Computed values

- CdMg4SeTe4 [R-3m]: r²SCAN formation energy -0.93 eV per atom
- MoSeTe [P-3m1]: LDA calculated smallest direct gap 1.320 eV
- silver vanadium chromium oxide Ag2VCrO4 [P2/c]: PBE+U formation energy -1.72 eV per atom
- tetragonal WSi2, (001) biaxial strain, ε = +1%: MACE-MPA-0 (machine-learned potential) volume 13.7 Å³ per atom [expt.: unstrained WSi2 (I4/mmm): volume 13.48 Å³/atom (diffraction)]